Computed values

tetragonal BaCu2InSe4 (I-42m) was studied in r2SCAN meta-GGA, where its volume equals 25 Å³/atom.
Within GGA-PBEsol, Na2Sb2SeS3 (Pm) is found to have a volume of 23 Å³/atom.
Within GGA-PBEsol, cubic Ba2SrMnS6 (Fm-3m) is found to have a volume of 25 Å³/atom.
Within r2SCAN meta-GGA, La3Co2Si2N3 (I4/mmm) is found to have a volume of 16 Å³/atom.
Within r²SCAN-L, trigonal IrCu2 (P-3m1) is found to have a volume of 13 Å³/atom.
orthorhombic Lu4CS3 (Cmmm) was studied in PET-OMAD-S (machine-learned potential), where its volume equals 18 Å³/atom.
Within MACE-MPA-0 (machine-learned potential), rhombohedral Pd2NiAu (R-3m) is found to have a volume of 15 Å³/atom.
tetragonal LaCoGe3 (I4mm) was studied in r²SCAN+rVV10, where its volume equals 18 Å³/atom. Experimentally, it has a volume of 18.67 Å³/atom (diffraction).
Within SevenNet-l3i5 (machine-learned potential), ZrNb2MoB4 (C2/m) is found to have a volume of 13 Å³/atom.
Within r²SCAN+D3(BJ), Nb2AgF12 (P-1) is found to have a volume of 14 Å³/atom.
Within r2SCAN meta-GGA, orthorhombic Zr6NbRh5 (Immm) is found to have a volume of 18 Å³/atom.
Sr2CdSb2 (Cmc21) was studied in r2SCAN meta-GGA, where its volume equals 34 Å³/atom.
Within r²SCANh, monoclinic SrAl2O4 (C2) is found to have a volume of 14 Å³/atom. Measurements on SrAl2O4 (P21) find a volume of 13.71 Å³/atom (diffraction).
CdCN2 (C2/m) was studied in HSE06 hybrid DFT, where its volume equals 13 Å³/atom. In the lab, CdCN2 (R-3m) shows a volume of 13.10 Å³/atom (diffraction).
Within MACE-MPA-0+D3(BJ) (machine-learned potential), tetragonal YScRh2Te2 (P-4m2) is found to have a volume of 21 Å³/atom.
trigonal Ba3Fe2PbO9 (P-3m1) was studied in GGA-PBEsol, where its volume equals 13 Å³/atom.